* FeB-type HfSi (#62): DFT-PBEsol a-axis length 6.828 angstrom, lattice parameter b 3.758 angstrom, cell parameter along the c axis 5.201 angstrom, volumetric mass density 10.28 g/cm^3, mean nearest-neighbour distance 2.568 angstrom, minimum nearest-neighbour distance 2.450 angstrom [experiment: a = 6.889, b = 3.772, c = 5.223 Å (diffraction, on the paper's own axes), density 10.27 g/cm³ (FeB type)]
* Ti3CrN4 (#123), neutral missing Cr atom, 32-atom cell: DFT-PBEsol density of states N(E) averaged over approximately E_F ± 0.4 eV 0.388 states/eV per atom, spin polarisation near the Fermi level 10.41 %, total magnetic moment per cell 2.21 μ_B, largest on-site spin moment 1.916 μ_B
* ScGaO3 (R32): DFT-PBEsol calculated band-gap energy 3.9 eV
* MnO (#166), neutral missing Mn atom, 28-atom cell, Mn-rich: DFT-PBE formation energy 0.0 eV
* PdSn4 (#68), (001) surface plane, 9.6 Å film: DFT-r2SCAN density of states N(E) averaged over approximately E_F ± 0.2 eV 0.443 states/eV per atom
* ScSb3Te6, two-dimensional (2D) nanosheet: DFT-PBE mean nearest-neighbour distance 2.986 angstrom, vertical distance between the top and bottom atoms 7.542 angstrom, a-axis length 8.546 angstrom, mean nearest-neighbour (NN) distance of scandium for a coordination number of 6 2.990 angstrom, mean nearest-neighbour (NN) distance of antimony for a coordination number of 6 3.095 angstrom
* AlIn3C2O2 (P3m1): DFT-r2SCAN (remark: doubtful: it includes the strain energy of another functional's geometry) E_mix (ref. In2CO and Al2CO, both P3m1) 148.1 meV atom⁻¹
* Cs2SnBr2I4 (#44), (110) surface plane, 6.9 Å film: DFT-PBE mean nearest-neighbour distance 3.025 angstrom, film thickness (nucleus to nucleus) 3.486 angstrom, minimum nearest-neighbour distance 2.676 angstrom
* AgO4I (#121), (100) surface plane, 7.8 Å film: PBE+D3 ionisation energy 6.4 eV
* Ni3AgCu2Sn2 (#65): MACE-MPA-0 (machine-learned potential) polycrystalline shear modulus in the Voigt-Reuss-Hill approximation 39.31 GPa, polycrystalline Young's modulus (Hill) 106.8 GPa, Hill-averaged Poisson ratio 0.358
* SnC (#186), B incorporated on the C sublattice (site 2 of 3), 1 in 24: DFT-PBEsol substitution energy E_sub 0.2 eV
* ordered SnS0.5Se1.5 (#10): HSE03 calculated band-gap energy 1.0 eV